Calculated properties

| Compound | Space group | System | Theory | Remark | Result | measured |
|---|---|---|---|---|---|---|
| PbHfCl6 | R-3 | - | r²SCAN+rVV10 | - | volumetric mass density 4.55 g/cm^3; decomposition energy (negative if stable) 10 meV/atom; E_coh per atom 4.09 eV per atom | - |
| NaSr3Ta4O12 | Im-3 | - | DFT-r2SCAN | - | average volume per atom 12.9 Å³/atom | - |
| Sc3TiN4 | Cmmm | - | DFT-r2SCAN | - | phonon-limited resistivity at 300 K along the most conductive direction (r2SCAN, with any spin-orbit correction) 13.56 μΩ-cm | - |
| ScNb5C6 | P-3m1 | - | DFT-r2SCAN | - | average volume per atom 11.4 Å³/atom | - |
| LiAgAl2Te4 | Pc | - | DFT-r2SCAN | - | total magnetic moment per atom 0.00 μB per atom | - |
| ZnGa2GeN4 | I-4 | - | DFT-HSE06 | - | computed E_g^dir 2.83 eV; computed band gap with SOC 2.83 eV | ZnGa2GeN4 (alloy, P63mc): band gap = 3.02 eV |
| TiSnF6 | P1 | - | a learned potential, harmonic, on a structure that the potential relaxed and DFT didn't | - | wavenumber of the lowest-lying q = 0 optical phonon computed with an ML potential (negative for an unstable mode) 43 cm⁻¹; MLIP highest zone-center phonon frequency without the non-analytical correction 711 cm⁻¹; lowest cell-doubling zone-boundary phonon frequency (MLIP, imaginary modes shown as negative) 28 cm⁻¹; MLIP maximum phonon frequency 755 cm⁻¹; mean phonon frequency ⟨ω⟩ (MLIP) 276 cm⁻¹; edge ratio ν_high/ν_low of the lowest-lying vibrational band gap predicted by an ML potential (1 for a gapless spectrum) 1.08 | - |
| MnCoB2 | Pmn21 | - | DFT-r2SCAN | - | mean linear thermal expansion coefficient at 300 K within the full quasi-harmonic approximation (r2SCAN) 9.1 ×10⁻⁶ K⁻¹; fraction of the positive contribution to thermal expansion canceled by modes with negative Grüneisen parameters at 300 K (r2SCAN) 0.00 % | - |
| Rb2Si4O9 | P-1 | - | DFT-r2SCAN | - | average volume per atom 17.2 Å³/atom | - |
| Cd4BeTe5 | I-4 | - | r²SCAN+rVV10 | - | enthalpy of formation -0.50 eV per atom | - |
| NaAgIn2Se4 | P2/m | (011)-oriented surface | r²SCAN+rVV10 | perhaps lowered by a distortion | surface energy 0.54 J/m2 | - |
| wurtzite ZnO | P63mc | temperature: 300, grain: 20 | DFT-r2SCAN | - | c-axis phonon thermal conductivity κ_ph at T = 300 K (Boltzmann transport equation, r²SCAN meta-GGA) 53.39 W/mK | thermal conductivity = 54 W/(m K) (single crystal, along c, 300 K) |
| ScHfNb4 | P-3m1 | (11-20)-oriented surface | DFT-PBEsol | - | E_vac − E_F 4.32 eV | - |
| Cd2GeSiP4 | I-4 | - | HSE06+D3 | - | enthalpy of formation -0.19 eV per atom | - |
| cubic ZnIn2S4 | Fd-3m | - | DFT-HSE06 | - | computed bandgap energy 2.44 eV | band gap = 2.0 eV (powder, UV-vis absorption edge) |
| GaAlCl4 | Pnna | - | DFT-r2SCAN | - | bulk modulus K 9 GPa | - |
| SrGd2O4 | Pnma | - | DFT-HSE06 | - | computed bandgap energy 5.07 eV | - |
| LaGaGeH | P3m1 | - | DFT-r2SCAN | - | average volume per atom 18.1 Å³/atom | - |
| rhenium triboride (ReB3) | P-6m2 | - | DFT-r2SCAN | - | average volume per atom 8.4 Å³/atom | - |
| NaAl4Mo3Re4O27 | Pmc21 | (210) surface | DFT-r2SCAN | - | surface energy 1.00 J/m2 | - |
| YGaTe2 | R-3m | - | r²SCAN+rVV10 | - | bulk modulus K 36 GPa | - |
| AuInO2 | R-3m | - | DFT-r2SCAN | - | enthalpy of formation -1.17 eV per atom | - |
| Tl4CdNb2O8 | P-4 | - | r²SCAN with independent particles and HSE06's gap, where absorption reaches 1 per μm | by direct transitions alone, 0.23 eV above the indirect gap | optical absorption edge taken at α = 1 μm⁻¹ 2.96 eV | - |
| TlInF6 | Pmn21 | - | DFT-r2SCAN | - | enthalpy of formation -2.39 eV per atom | - |